Computed values

| compound | symmetry | system | functional | result | experiment |
|---|---|---|---|---|---|
| tetragonal Mn8PdSi2Sb4 | No. 121 | - | PBE | lattice parameter along the a axis 9.827 angstrom; unit cell dimension c 4.779 angstrom | - |
| trigonal BeCdNF | No. 156 | at 5 GPa | PBEsol | lattice parameter along the a axis 3.371 angstrom; unit cell dimension c 5.329 angstrom; density 4.890 g/cm^3; avg. NN distance rNN 1.788 angstrom | - |
| ZrNb7N8 | C2/m | +2% biaxial strain in the (010) plane | PBE | lattice parameter along the a axis 21.17 angstrom; lattice parameter b 3.066 angstrom; unit cell dimension c 5.572 angstrom; density 7.886 g/cm^3; avg. NN distance rNN 2.209 angstrom; shortest center-to-vertex distance in the N coordination polyhedron 2.197 angstrom | - |
| W2Mo2S3Se5 | Cm | +1% biaxial strain in the (100) plane | r2SCAN+D3(BJ) | lattice parameter along the a axis 26.10 angstrom; lattice parameter b 3.283 angstrom; unit cell dimension c 5.686 angstrom; density 7.337 g/cm^3; avg. NN distance rNN 2.462 angstrom; shortest center-to-vertex distance in the S coordination polyhedron 2.409 angstrom | - |
| HfZrO4 | I41/a | - | PBE | lattice parameter along the a axis 5.104 angstrom; unit cell dimension c 10.49 angstrom; density 8.112 g/cm^3; avg. NN distance rNN 2.067 angstrom; shortest center-to-vertex distance in the Hf coordination polyhedron 2.093 angstrom; longest Hf–neighbour distance in the first coordination sphere 2.093 angstrom | - |
| orthorhombic GeTiCSn | No. 25 | biaxially strained by +0.5% in the (001) plane | PBE | lattice parameter along the a axis 3.476 angstrom; lattice parameter b 3.505 angstrom; unit cell dimension c 6.500 angstrom; density 5.268 g/cm^3; avg. NN distance rNN 2.226 angstrom; shortest center-to-vertex distance in the C coordination polyhedron 2.025 angstrom | - |
| 4H-germanium | - | - | r²SCAN | lattice parameter along the a axis 4.005 angstrom; unit cell dimension c 13.15 angstrom; density 5.282 g/cm^3; avg. NN distance rNN 2.453 angstrom | a = 3.99, c = 13.107 Å (4-layer polytype, powder X-ray diffraction refinement); Ge (diamond cubic, Fd-3m): density 5.35 g/cm³ (given as specific gravity) |
| rhombohedral intermetallic HfZrNi2Sn2 | No. 160 | - | LDA | lattice parameter along the a axis 4.236 angstrom; unit cell dimension c 20.75 angstrom; density 9.649 g/cm^3; avg. NN distance rNN 2.586 angstrom; shortest center-to-vertex distance in the Ni coordination polyhedron 2.578 angstrom; longest Ni–neighbour distance in the first coordination sphere 2.611 angstrom | - |